* RbAlSi [P-6m2]: SOGGA11-X volume 29.9 Å³ per atom
* alpha-ZnP2 [P43212]: HISS computed smallest direct gap 2.610 eV [observed: smallest direct gap 2.46 eV (at an unstated temperature)]
* CdCl2-type NiO2: rVV10 lowest optical phonon at the zone centre (negative if imaginary) 471.1 cm⁻¹
* β-PbO2, +1.5% biaxial strain parallel to (110), zero out-of-plane strain: GGA-PBEsol energy relative to the unstrained cell 7.257 meV/atom, mean in-plane stress, positive in tension 5.235 GPa